{"compound": "zircon-type ScPO4", "space_group": "I41/amd", "system": "-0.75% uniaxial strain along [110]", "method": "r²SCAN", "computed minimum vertical band gap [eV]": 5.566}
{"compound": "KAuS", "space_group": "Cmcm", "system": "-2.4% uniaxial strain along [001]", "method": "GGA-PBEsol", "mean atomic volume [Å3/atom]": 26.5, "lab value": "unstrained KAuS (Cmcm): volume 26.89 Å³/atom (diffraction)"}
{"compound": "AlRuLa2O6", "space_group": "I4/m", "method": "MS2", "electronic density of states near the Fermi level (within about 0.2 eV) [states/eV per atom]": 0.340, "spin polarization around the Fermi energy [%]": -95.89, "maximum local spin moment [μB]": 0.733}
{"compound": "ZnSnO2", "space_group": "P4mm", "system": "at 1 GPa", "method": "PBE+D3(BJ)", "directionally averaged hole effective mass (harmonic mean) [m_e]": 0.714}
{"compound": "Ba2Mn2Sb3Bi", "space_group": "Immm", "system": "+3% (001) biaxial strain, out-of-plane dimension fixed", "method": "GGA-PBE", "computed electronic band gap [eV]": 0.00}
{"compound": "VNbO4", "space_group": "I-4m2", "system": "+1% biaxial strain in the (001) plane", "method": "GGA-PBE", "electronic density of states near the Fermi level (within about 0.2 eV) [states/eV per atom]": 0.607, "spin polarization around the Fermi energy [%]": 90.80, "maximum local spin moment [μB]": 1.633}
{"compound": "OsPtLi2O6", "space_group": "R-3", "method": "GGA-PBE", "mean atomic volume [Å3/atom]": 10.2}
{"compound": "wurtzite MgSe", "system": "strained +5.4% in shear between [0001] and [11-20]", "method": "WC", "electron effective mass m* [m_e]": 0.19}
{"compound": "Ni2H", "space_group": "R-3m", "method": "GGA-PBE", "lattice constant a [Å]": 2.562, "c [Å]": 12.56, "ρ [g/cm³]": 8.260, "⟨d_NN⟩ [Å]": 1.831, "shortest H–neighbor distance in the first coordination shell [Å]": 1.831, "longest H–neighbour distance in the first coordination sphere [Å]": 1.831}
{"compound": "Al2Zr6CO", "space_group": "C2/m", "system": "-1.2% biaxial strain parallel to (001)", "method": "LDA", "electronic density of states near the Fermi level (within about 0.2 eV) [states/eV per atom]": 0.638, "E_strain [meV per atom]": 4.322, "half-trace of the in-plane stress tensor (compression negative) [GPa]": -3.507}
{"compound": "Ni3CoSi8", "space_group": "Cmmm", "system": "+0.5% biaxial strain parallel to (001)", "method": "MACE-MPA-0 (machine-learned potential)", "mean atomic volume [Å3/atom]": 13.3}
{"compound": "NiVSi", "space_group": "F-43m", "method": "r²SCAN", "ΔE_f [eV/atom]": -0.38}